Crystal, Symmetry, System, observed, Method, Remark, Result
MoReS4, Pm, -, -, LDA, -, density of states within about 0.2 eV of the Fermi energy 0.458 states/eV per atom
HfZrTaSe6, -, "substitutional I impurity at the Se site (next to 2 Ta and 1 Zr) in a sheet, site fraction 1/18", -, PW91, doubtful, electron work function 4.92 eV
Ga5AlP6, #8, -, -, PBEsol, -, computed band gap 1.47 eV
GaB3N3As, #8, "two-dimensional (2D) nanosheet, 2 ML", -, LDA, doubtful, electron work function 3.26 eV
Hf2Zr2C3N, #166, "neutral C vacancy (next to 3 Hf and 3 Zr), 32-atom supercell, elemental reference states", -, PBEsol, -, ΔEf 1.86 eV
PtSe2 (platinum diselenide), -, two-dimensional (2D) nanosheet, -, HSE06, -, CBM depth below vacuum 4.24 eV
Sb2Se3 (antimony triselenide), #62, "two-dimensional (2D) nanosheet, 2 ML", -, PBE+D3(BJ), doubtful, me* 0.19 m₀
Cu (copper), -, -, bulk modulus 140 GPa (fcc), r2SCAN, -, compression modulus 163 GPa
In4GaBP3As3, #8, -, -, r2SCAN, -, ρ_calc 5.093 g/cc; average distance from each atom to its closest neighbor 2.334 Å; cell parameter a 13.33 Å; lattice parameter b 4.012 Å; c 11.58 Å; interaxial angle β in the conventional cell 115.5 °
α-cristobalite silicon dioxide, -, -, volume 14.35 Å³/atom (diffraction), PBE, -, volume 14.2 Å3/atom
AlGaAs2 (010) surface, #8, 6.0-Å-thick slab, -, LDA, -, CBM depth below vacuum 4.73 eV
WMo, #12, -, -, MACE-MPA-0 (machine-learned potential), -, volume 15.9 Å3/atom